Simulation summary

Formula; Space group; System; Theory; Result; expt.
Mg2ZrO3; P31m, #157; -; r2SCAN; "largest atomic moment 0.31 μB; magnetisation 0.00 T; size of the spin polarisation at Fermi level 0.00 %; lead of parallel spins over the best other order -6 meV per magnetic atom"; -
Hg3Sb2Se3; R3m, #160; -; r2SCAN+D4; bulk modulus 48 GPa; -
La2Mg3N4; C2/m, #12; -; r2SCAN; "density 4.72 g/cm³; energy above competing phases 200 meV/atom; cohesive energy 4.56 eV/atom"; -
MgScGaHfO6; R3, #146; no spin; r2SCAN; "density 6.24 g/cm³; cohesive energy 6.37 eV/atom"; -
Ca3Cr2O7; Cmc21, #36; -; r2SCAN+U; volume 11.3 Å³ per atom; -
CdPb2As2(0001) surface; R-3m, #166; -; r2SCAN+rVV10; work function 3.46 eV; -
CoMnO3(OH); Pm, #6; -; the RPA on the volume (on r2SCAN's orbitals); volume by the RPA 7.95 Å³ per atom; -
Mo3Fe(210) surface; Pm-3n, #223; -; PBEsol; surface energy 3.22 J/m²; -
Ti3TaC4; Pm-3m; -; PBEsol+DMFT at 600 K with a fixed double counting; magnetic ions' share of the states at the poorer edge of the gap by DMFT, taken as 0 if there is no gap or a wide band sets it 0.00 %; -
PtSb2S4; Pnma, #62; -; r2SCAN+rVV10; volume 23.3 Å³ per atom; -
ZnRh2O5; Pmn21, #31; -; r2SCAN; "density 6.82 g/cm³; energy above competing phases 15 meV/atom; cohesive energy 4.43 eV/atom; states at Fermi level 0.28 per eV per atom"; -
Ta3Mo2C4; P-3m1, #164; -; r2SCAN; volume 11.6 Å³ per atom; -
FePtIrTe5; P3m1, #156; -; r2SCAN; "shear modulus 18 GPa; Young's modulus 47 GPa"; -
thortveitite-type In2Si2O7; -; -; r2SCAN; "density 5.01 g/cm³; energy above competing phases -22 meV/atom; cohesive energy 5.60 eV/atom"; density = 5112 kg/m³
HfGe4Bi5; P1, #1; -; r2SCAN+rVV10; "density 8.86 g/cm³; energy above competing phases 116 meV/atom; cohesive energy 3.61 eV/atom; states at Fermi level 0.29 per eV per atom"; -
MnFeIn2O6; Ibca, #73; -; r2SCAN+U; "shear modulus 70 GPa; Young's modulus 185 GPa"; -
Fe3CoAl4; P4/mmm, #123; -; r2SCAN; "density 5.66 g/cm³; energy above competing phases 43 meV/atom; cohesive energy 4.41 eV/atom; states at Fermi level 0.22 per eV per atom"; -
BaHfTe2; P63/mmc, #194; -; r2SCAN; "density 7.62 g/cm³; energy above competing phases 333 meV/atom; cohesive energy 4.37 eV/atom; states at Fermi level 0.16 per eV per atom"; -
RuO3; Pnma, #62; -; r2SCAN+rVV10; volume 10.8 Å³ per atom; -
MnGa; Pmma; -; r2SCAN; "density 7.31 g/cm³; energy above competing phases 23 meV/atom; cohesive energy 3.25 eV/atom; states at Fermi level 0.40 per eV per atom"; -
Cr2SiOSe4; P3m1; -; r2SCAN+rVV10; "density 4.55 g/cm³; energy above competing phases 51 meV/atom; cohesive energy 4.38 eV/atom; states at Fermi level 0.02 per eV per atom"; -
LaVAl2; Pmmn, #59; -; r2SCAN; energy of formation -0.37 eV per atom; -
Ca4Ga5As; P21/m, #11; -; r2SCAN; "density 4.27 g/cm³; energy above competing phases 37 meV/atom; cohesive energy 3.30 eV/atom; states at Fermi level 0.08 per eV per atom"; -
epsilon-Fe2O3; -; -; r2SCAN+U; volume 10.7 Å³ per atom; volume = 10.56 Å³/atom (diffraction)